Lattice constant c, by material and method

Be17Ta2 (R-3m)
- calculated, r²SCAN: 10.69 Å
- experiment: 10.74 Å (Th2Zn17 type)

CeRhIn (P-62m)
- calculated, r²SCAN: 3.941 Å
- experiment: 4.05 Å (Fe2P type)

NbF4 (I4/mmm)
- calculated, r2SCAN+rVV10: 7.793 Å
- calculated, r2SCAN+D3(BJ): 7.912 Å
- experiment: 8.161 Å (tetragonal)
- experiment: 8.162 Å (SnF4 type)
- experiment: 8.135 Å (single crystal, 293 K, single-crystal X-ray diffraction)

Ruddlesden–Popper Sr3V2O7
- calculated, r²SCAN: 20.15 Å
- calculated, GGA-PBE: 20.29 Å
- calculated, PBE+U: 19.94 Å
- experiment: 20.25 Å (tetragonal, polycrystal, powder X-ray diffraction)
- experiment: 20.262 Å (single crystal, single-crystal diffraction)

TiFe6Ge6 (P6/mmm)
- calculated, GGA-PBE: 8.055 Å
- experiment: 7.991 Å (diffraction)

RhSn4 (I41/acd)
- calculated, r²SCAN: 23.57 Å
- experiment: 22.8 Å (295 K, X-ray diffraction)

RhIn3 (P42/mnm)
- calculated, LDA: 7.051 Å
- calculated, r²SCAN: 7.188 Å
- experiment: 7.111 Å (single crystal, single-crystal XRD)

Hf3Nb2Ga3 (P63/mcm)
- calculated, LDA: 5.341 Å
- experiment: 5.447 Å (diffraction)

75R-SiC (R3m)
- calculated, r²SCAN: 188.9 Å
- experiment: 188.5 Å (75R)
- experiment: 211.4 Å (84R)
- experiment: 211.12 Å (84R)
- experiment: 219.1 Å (87R)

chalcopyrite LiGaSe2
- calculated, GGA-PBEsol: 10.78 Å
- calculated, r²SCAN: 10.83 Å
- calculated, HSE: 10.87 Å
- experiment: 10.732 Å (single crystal, 296 K, single-crystal X-ray diffraction)
- experiment: 10.728 Å (powder X-ray diffraction)

Na6PbO5 (I4mm)
- calculated, GGA-PBE: 5.635 Å
- experiment: 5.545 Å (diffraction)

CaC2-I (I4/mmm)
- calculated, r²SCAN: 6.406 Å
- calculated, GGA-PBE: 6.398 Å
- experiment: 6.38 Å
- experiment: 6.37 Å (CaC2 I, tI6)
- experiment: 6.383 Å (tetragonal)
- experiment: 6.401 Å (powder, diffraction)

BaMg2Bi2 (P-3m1)
- calculated, r²SCAN: 8.295 Å
- calculated, GGA-PBEsol: 8.167 Å
- calculated, GGA-PBE: 8.328 Å
- experiment: 8.22 Å (diffraction)

VBr2 (P-3m1)
- calculated, r2SCAN+D3(BJ): 6.134 Å
- experiment: 6.18 Å (CdI2 type)

K2IrF6 (P-3m1)
- calculated, GGA-PBEsol: 4.592 Å
- calculated, r²SCAN: 4.583 Å
- experiment: 4.651 Å (diffraction)
- experiment: 4.63 Å (hexagonal, X-ray powder diffraction)

Cs3TiF7 (P4/mbm)
- calculated, GGA-PBE: 6.361 Å
- experiment: 6.313 Å (diffraction)